{"compound": "CoMnO₄", "space_group": "No. 74", "method": "HSE", "largest spin moment on one atom [μB]": 3.012}
{"compound": "WCoSr₂O₆(100) slab", "space_group": "No. 87", "system": "8.3 Å thick", "method": "r²SCAN", "remark": "not the ground state", "largest spin moment on one atom [μB]": 2.470}
{"compound": "IrRuSrO₆", "space_group": "No. 149", "method": "r²SCAN+D3(BJ)", "remark": "doubtful", "largest spin moment on one atom [μB]": 1.428}
{"compound": "Ti₂TaO₆(001) slab", "space_group": "No. 136", "system": "4.5 Å thick", "method": "HSE", "largest spin moment on one atom [μB]": 0.369}
{"compound": "Ruddlesden–Popper NiK₂F₄(001) slab", "system": "6.5 Å thick", "method": "r²SCAN", "remark": "not the ground state", "largest spin moment on one atom [μB]": 1.723}
{"compound": "OsYBa₂O₆", "space_group": "No. 225", "method": "OFR2", "remark": "not the ground state", "largest spin moment on one atom [μB]": 1.939, "experiment": "ordered moment 1.65 μB (cubic ordered double perovskite, for Os, 3.5 K, magnetic neutron powder diffraction)"}
{"compound": "Co₂CdF₆(101̄0) slab", "space_group": "No. 162", "system": "4.5 Å thick", "method": "LDA+U", "largest spin moment on one atom [μB]": 2.727}
{"compound": "Ag2FeGeSe4", "space_group": "Pm", "method": "SOGGA", "largest spin moment on one atom [μB]": 3.164}
{"compound": "Co₂La", "space_group": "No. 227", "system": "point defect Fe_Co, 1-in-16 replacement", "method": "r²SCAN", "largest spin moment on one atom [μB]": 2.490}
{"compound": "Al₂SiO₅", "space_group": "No. 58", "system": "point defect Sb_Si, 1-in-4 replacement", "method": "MS2", "remark": "doubtful: differences from other cells or methods may come from unequal k-meshes, smearings or other settings", "largest spin moment on one atom [μB]": 0.201}
{"compound": "AlGdO₃ perovskite", "method": "GGA-PBEsol", "largest spin moment on one atom [μB]": 6.793, "experiment": "ordered moment 6.1 μB (for Gd, below 0.83 of the Néel temperature, neutron diffraction)"}
{"compound": "alpha-AlAgO₂", "system": "point defect Ta_Ag, 1-in-7 replacement", "method": "r²SCAN", "remark": "doubtful: differences from other cells or methods may come from unequal k-meshes, smearings or other settings", "largest spin moment on one atom [μB]": 0.657}
{"compound": "AlFeCrHf", "space_group": "No. 216", "method": "r²SCAN", "largest spin moment on one atom [μB]": 3.406, "Poisson's ratio (Hill average)": 0.197, "longitudinal speed of sound in a polycrystal [km/s]": 5.505, "transverse speed of sound in a polycrystal [km/s]": 3.382, "elastic Debye temperature [K]": 454.3}
{"compound": "Cs₂Sb", "space_group": "No. 62", "system": "point defect V_Cs⁰ (11-fold site), 48 atoms per supercell", "method": "HSE", "remark": "doubtful: the result may have an error that comes from the set-up or the analysis", "largest spin moment on one atom [μB]": 0.154}
{"compound": "GdTe₂(100) slab", "space_group": "No. 129", "system": "11.0 Å thick", "method": "HISS", "largest spin moment on one atom [μB]": 7.086}
{"compound": "SnO₂", "space_group": "No. 1", "system": "point defect N_O (site 6 of 8), 6.25% N-doped", "method": "HSE06@PBE", "remark": "doubtful: differences from other cells or methods may come from unequal k-meshes, smearings or other settings", "largest spin moment on one atom [μB]": 0.320}
{"compound": "FeAgI₄", "space_group": "No. 82", "method": "GGA-PBEsol", "remark": "not the ground state; doubtful: the moment doesn't fit the electron count, so bands are partly filled on this k-mesh", "largest spin moment on one atom [μB]": 3.469}
{"compound": "Al₂InTiN₄", "space_group": "No. 6", "method": "HSE", "largest spin moment on one atom [μB]": 0.559}
{"compound": "InLaF₆", "space_group": "No. 225", "system": "point defect Hᵢ⁰, 32 atoms per supercell", "method": "r²SCAN", "remark": "doubtful: two programs disagree under PBEsol", "largest spin moment on one atom [μB]": 0.913}
{"compound": "CoFe₄Ge₂", "space_group": "No. 166", "system": "point defect Ge_Fe⁰ (next to 1 Co, 9 Fe and 4 Ge), 28 atoms per supercell", "method": "HSE", "largest spin moment on one atom [μB]": 3.045}
{"compound": "CrPO5", "space_group": "P4/n", "method": "PBEsol+U+SOC", "largest spin moment on one atom [μB]": 1.192, "largest orbital moment on one atom, in size [μB]": 0.023}
{"compound": "GdNbO4", "space_group": "C2/c", "method": "GGA-PBEsol", "largest spin moment on one atom [μB]": 6.874}
{"compound": "TaMo₂VS₈", "space_group": "No. 156", "system": "point defect Ta_Mo⁰ (site 2 of 2), 36 atoms per supercell", "method": "r²SCAN+D3(BJ)", "largest spin moment on one atom [μB]": 0.984}
{"compound": "β1-UK₂F₆", "method": "AM05+U", "largest spin moment on one atom [μB]": 2.011}
{"compound": "KCrS2", "space_group": "P-3m1", "system": "(10-10) surface, 6.2 Å film", "method": "SCAN+rVV10", "largest spin moment on one atom [μB]": 3.001}
{"compound": "VCsSSe₂(010) slab", "space_group": "No. 2", "system": "6.6 Å thick", "method": "r²SCAN", "largest spin moment on one atom [μB]": 0.018}
{"compound": "fergusonite LaNbO4", "space_group": "C2/c", "system": "Y substituting for Nb, 1 in 4", "method": "r²SCAN", "remark": "doubtful", "largest spin moment on one atom [μB]": 0.661}
{"compound": "MnCO3", "space_group": "P2/c", "system": "(001) surface, 11.6 Å film", "method": "r²SCAN+rVV10", "remark": "not the ground state", "largest spin moment on one atom [μB]": 4.394}
{"compound": "AlVO₃(010) slab", "space_group": "No. 11", "system": "12.2 Å thick", "method": "GGA-PBEsol", "remark": "not the ground state; doubtful: the cell isn't fully relaxed", "largest spin moment on one atom [μB]": 1.461}
{"compound": "VHfF₆", "space_group": "No. 225", "system": "point defect Nb_V, 1-in-4 replacement", "method": "r²SCAN+rVV10", "largest spin moment on one atom [μB]": 2.430}
{"compound": "Mn2CoAl", "space_group": "F-43m", "method": "SCAN", "largest spin moment on one atom [μB]": 3.585}
{"compound": "Mo₂VNbF₁₂", "space_group": "No. 139", "method": "HSE", "remark": "not the ground state", "largest spin moment on one atom [μB]": 2.661}